First-principles data

At the HSE06 hybrid DFT level, As1 N1 Sr2 Zn1 (P21/m, #11) shows a computed band gap of 1.50 eV. According to r2SCAN meta-GGA, N2 O1 Zr6 (P-31m, #162) has a heat of formation of -1.56 eV atom⁻¹. At the a learned potential, at 300 K with vibrations, on a structure that the potential relaxed and DFT didn't level, Cd2 Mn3 O8 (C2/m, #12) shows a vibrationally corrected equilibrium volume at 300 K (machine learning interatomic potential) of 11.25 Å3/atom. In experiments on Cd2 Mn3 O8 (C2/m), the volume is 11.22 Å³/atom (diffraction). At the HSE06 hybrid DFT level, Ba3 S1 Se2 (P-3m1, #164) shows a computed Eg^dir of 3.07 eV. According to r2SCAN, harmonic, AlB2-type TaB2 (P6/mmm) has a softest optical mode frequency at the Γ point (r2SCAN, negative for an unstable mode) of 410 cm⁻¹, an ω_max(Γ) (r2SCAN, no LO-TO splitting) of 808 cm⁻¹, a minimum r2SCAN phonon frequency at cell-doubling zone-boundary points (negative if imaginary) of 106 cm⁻¹, a phonon ω_min (r2SCAN, negative if imaginary, else 0) of 0 cm⁻¹, a maximum phonon energy ħω_max (r²SCAN) of 829 cm⁻¹ and an avg. phonon freq. (DFT, r2SCAN) of 458 cm⁻¹. At the r2SCAN with the coupling to phonons level, N5 Y4 Zr1 (I4/m, #87) shows a r2SCAN Sommerfeld coefficient of 4.57 mJ/(mol K²). According to r2SCAN+rVV10, GeTeS (P21/c) has a bulk modulus K of 18 GPa. According to DFT-LDA, naquite (FeSi) has a heat of formation of -0.63 eV atom⁻¹. In the lab, it shows a formation enthalpy of -80.3 kJ/mol, or -0.416 eV/atom (298 K). At the r2SCAN+rVV10 level, As2 Ba2 Zn1 (Ibam, #72) shows a volume per atom of 30.2 Å3/atom. When it is measured, the volume is 30.14 Å³/atom (200 K, diffraction). According to HSE06 hybrid DFT, Bi1 Lu1 O4 (P4/nbm, #125) has a computed band gap of 2.33 eV. According to Boltzmann equation in r2SCAN, defect chalcopyrite ZnIn2Te4 has an off-diagonal fraction κOD/κL at 300 K (BTE, r2SCAN) of 1.00 %, a ratio of maximum to minimum directional lattice thermal conductivity at 300 K from the Boltzmann transport equation with the r2SCAN functional of 1.02, a lowest directional κL at 300 K (r2SCAN, phonon BTE) of 3.60 W m⁻¹ K⁻¹, a r2SCAN Boltzmann-equation mean phonon linewidth relative to frequency at 300 K of 1.00 % and a mean κ_lat at T = 300 K obtained by solving the phonon Boltzmann equation with r2SCAN force constants of 3.62 W m⁻¹ K⁻¹. When ZnIn2Te4 (I-4) is measured, the thermal conductivity is 2.1 W/(m K) (300 K). At the DFT (PBEsol) level, B1 Be3 Co4 (P4/mmm, #123) (remark: the magnetic order is undecided) shows a magnetic moment of 0.08 μ_B/atom. At the r2SCAN meta-GGA level, the (111) surface of NiIr3Si2 (P-4m2) (no spin) shows a WF of 5.19 eV. At the r2SCAN+rVV10 level, La4Bi2Te (I4/mmm) shows a bulk modulus K of 54 GPa. At the DFT (PBEsol) level, O1 Ta1 (Pm-3m, #221) shows a volume per atom of 12.3 Å3/atom. In the lab, O1 Ta1 (Fm-3m) shows a volume of 10.81 Å³/atom (diffraction). According to r2SCAN meta-GGA, In1 Ni4 Sb1 (Cmcm, #63) has a bulk modulus K of 154 GPa.